reidite (ZrSiO4) (I41/a): calculated and measured properties

Volume. Measurements give 9.81 Å³/atom (diffraction) and 10.09 Å³/atom (diffraction). Calculations give 10.06 Å³/atom with PW91, 9.83 Å³/atom with SCAN, 10.16 Å³/atom with SevenNet-l3i5 (machine-learned potential), 9.77 Å³/atom with PBE0, 9.86 Å³/atom with r2SCAN, 9.614 Å³/atom with N12, 9.77 Å³/atom with HSE06, 10.06 Å³/atom with LAK, 9.791 Å³/atom with PBEsol, 10.07 Å³/atom with PBE, 9.795 Å³/atom with AM05, 10.39 Å³/atom with BLYP, 9.543 Å³/atom with LDA and 9.59 Å³/atom with HSEsol.

Lattice constant a. Measurements give 4.73 Å (scheelite type), 4.776 Å (diffraction), 4.712 Å (scheelite) and 4.734 Å (scheelite). Calculations give 4.739 Å with PBEsol, 4.73 Å with HSE06, 4.739 Å with r2SCAN and 4.772 Å with PBE.